Simulation summary

BaCu2BP (I4mm)
functional: SevenNet-l3i5 (machine-learned potential)
volume: 17.8 Å³ per atom

lead titanium oxide PbTiO₃ (#11)
functional: PBEsol
volume: 15.2 Å³ per atom
measured: PbTiO3 (P4mm): volume = 12.63 Å³/atom (diffraction)

ScRuNiGa (F-43m)
functional: GAM
bulk modulus: 141 GPa

intermetallic LuTiSn (#129)
functional: r²SCAN+SOC
density of states within about 0.2 eV of the Fermi level: 0.773 states/eV per atom

Zr₄N₂SbS (#187)
functional: PBEsol
lowest optical phonon at the zone centre (negative if imaginary): 98.06 cm⁻¹
resistivity from phonons at 300 K (in the basal plane): 22.06 μΩ cm
electron-phonon coupling constant λ: 0.368
electrons' mean free path at 300 K: 7.765 nm

titanium nickel copper silicide TiNiCuSi₂ (#119)
functional: HSE06
volume: 13.0 Å³ per atom

PbGe₂SSe₂ (#164)
functional: PET-MAD-S 1.6 (machine-learned potential)
formation energy: -0.30 eV per atom

Ga4S4TeSe (Imm2)
functional: SOGGA
remark: doubtful
hole mass (harmonic mean over directions): 1.906 m_e

NbO2F (Imma)
functional: HSE06
calculated smallest direct gap: 3.427 eV
measured: NbO2F (alloy, Pm-3m): band gap = 3.29 eV (UV-vis diffuse reflectance)

cadmium oxide CdO (#160)
functional: HSE06
calculated smallest direct gap: 1.083 eV
measured: CdO (Fm-3m): smallest direct gap = 2.2 eV

intermetallic NbVPd₂ (#123)
functional: rMS-RPBEl
density of states within about 0.2 eV of the Fermi level: 0.857 states/eV per atom

intermetallic CuZnIn (#216)
functional: SG4
volume: 17.7 Å³ per atom

magnesium zinc oxide Mg₅ZnO₆ (#187), at 4 GPa
functional: r2SCAN
volume: 10.7 Å³ per atom

Sn₃GeSi₆ (#160)
functional: HSEsol
calculated band gap: 0.39 eV

PbB2S4 (I422)
functional: SCAN
remark: doubtful
hole mass (harmonic mean over directions): 0.581 m_e

intermetallic Pd₄Au (#71)
functional: PBEsol
remark: without LO-TO splitting
highest zone-center phonon frequency: 207 cm⁻¹

hafnium tantalum nitride Hf₃TaN₃ (#160), on the lattice of Hf3ZrN3
functional: r2SCAN
density of states within about 0.2 eV of the Fermi level: 0.375 states/eV per atom

zinc telluride ZnTe (#181)
functional: GW (G₀W₀@r²SCAN)
calculated band gap: 1.47 eV
measured: ZnTe (F-43m): band gap = 2.26 eV (298 K)

AcCuSO₆ (#149)
functional: r²SCANh
calculated band gap: 2.02 eV

TaZrC (P31m), on the lattice of TaNbC
functional: HSE06
calculated band gap: 0.00 eV

intermetallic Pt₃Ni₂Cu (#123)
functional: r2SCAN
net magnetic moment: 0.48 μB per atom

intermetallic TaMoPd₁₀ (#12)
functional: PBEsol
volume: 14.7 Å³ per atom

magnesium zinc oxide MgZnO₂ (#156), +3% uniaxial strain along [0001]
functional: PBEsol
energy relative to the unstrained cell: 3.606 meV/atom
uniaxial stress, positive in tension: 3.770 GPa

Hf₂PbSiO₈ (#35)
functional: r2SCAN
remark: without LO-TO splitting
highest zone-center phonon frequency: 802 cm⁻¹

pyrite-type SnO2 (Pa-3), +2.25% shear strain between [110] and [001]
functional: PBEsol
lowest optical phonon at the zone centre (negative if imaginary): 88.59 cm⁻¹

lithium niobium oxide LiNbO₂ (#194), +1.6% biaxial strain in the (11-20) plane
functional: PBEsol
energy relative to the unstrained cell: 4.735 meV/atom
mean in-plane stress, positive in tension: 5.399 GPa

intermetallic Co₄FeRu₃ (#229)
functional: SevenNet-l3i5 (machine-learned potential)
lowest optical phonon at the zone centre (negative if imaginary): -96.73 cm⁻¹

strontium gold nitride Sr₂AuN (#166)
functional: CAM-B3LYP
calculated smallest direct gap: 4.088 eV

intermetallic TiNbMoGa (#99)
functional: HSE06
formation energy: -0.38 eV per atom

intermetallic TiAg₅ (#189)
functional: PBEsol
elastic constant C33: 210.0 GPa
elastic constant C44: 31.54 GPa
Drude plasma energy (mean over directions): 4.091 eV
Drude plasma energy (in the basal plane): 4.236 eV
Drude plasma energy (along c): 3.783 eV
resistivity times mean free path, ρλ (mean over directions): 11.07 10⁻¹⁶ Ω m²

cesium silver sulfide CsAgS (#194)
functional: PET-OMAD-S (machine-learned potential)
remark: without LO-TO splitting
highest zone-center phonon frequency: 206 cm⁻¹

Sc3GaInN5 (Imm2)
functional: HSE06
density: 5.776 g/cm³
mean distance to the nearest neighbour: 2.198 Å
lattice constant a: 3.156 Å
lattice constant b: 4.510 Å
lattice constant c: 15.73 Å
mean distance from Sc to its 6 nearest neighbours: 2.234 Å